Simulation summary

| Compound | Symmetry | System | measured | Theory | Atomic volume [A^3/atom] |
|---|---|---|---|---|---|
| Ba2SbTe | P21/m, monoclinic | no spin | - | r²SCAN | 42.2 |
| Li3NdBi2 | P-3m1, trigonal | - | volume 23.26 Å³/atom (200 K, diffraction) | r²SCAN | 23.7 |
| Mg4RhPt3 | P4/mmm, tetragonal | no spin | - | r²SCAN | 15.2 |
| Sr4MnO5 | Pmn21 | - | - | r²SCAN | 16.2 |
| Gd2Ni2Sn | Immm | - | - | r²SCAN | 20.3 |
| (C2N2SCl2)(Cl2) | P-1, triclinic | - | - | r2SCAN+D4 | 21.8 |
| RbCr5Te2Se6 | C2/m, monoclinic | - | - | r²SCAN | 23.8 |
| Rb3Ni2Br7 | I4/mmm | - | - | r²SCAN | 29.9 |
| orthorhombic perovskite LaMnO3 | - | - | volume 12.14 Å³/atom (diffraction) | r2SCAN+U | 12.1 |
| NaCrB2O5 | P-1, triclinic | - | - | r2SCAN+U | 10.2 |
| TiOSe | R-3m, rhombohedral | - | - | r2SCAN+rVV10 | 15.4 |
| LiThNSe | R-3m | - | - | r2SCANh | 19.1 |
| Y2O3 | Pbcn, orthorhombic | - | Y2O3 (Ia-3): volume 14.90 Å³/atom (295 K, diffraction) | r²SCAN | 14.1 |
| ReFeB | Pnma, orthorhombic | no spin | - | r²SCAN | 9.8 |
| FeTcF7 | Cm, monoclinic | - | - | r2SCAN+U | 13.7 |
| CsRbKTe3 | Amm2, orthorhombic | - | - | r2SCAN+rVV10 | 47.0 |
| K3SbS2F4 | P-1, triclinic | - | - | r²SCAN | 21.6 |
| K2Ta3Cl9 | C2/m, monoclinic | - | volume 25.31 Å³/atom (293 K, diffraction) | r2SCAN+rVV10 | 24.7 |
| NaH | P63/mmc, hexagonal | - | NaH (Fm-3m): volume 14.53 Å³/atom (diffraction) | PBE | 16.6 |
| Ti4Sb2N | I4/mmm | - | - | r²SCAN | 17.3 |
| NaPbIF2 | I4mm, tetragonal | - | - | HSE06+D3 | 21.1 |
| LiMgP | P4/nmm, tetragonal | - | - | LAK | 18.6 |
| LuRu2Si2 | I4/mmm, tetragonal | - | volume 16.11 Å³/atom (diffraction) | PBE | 16.4 |
| MoAu2 | Immm, orthorhombic | - | - | r²SCAN | 17.0 |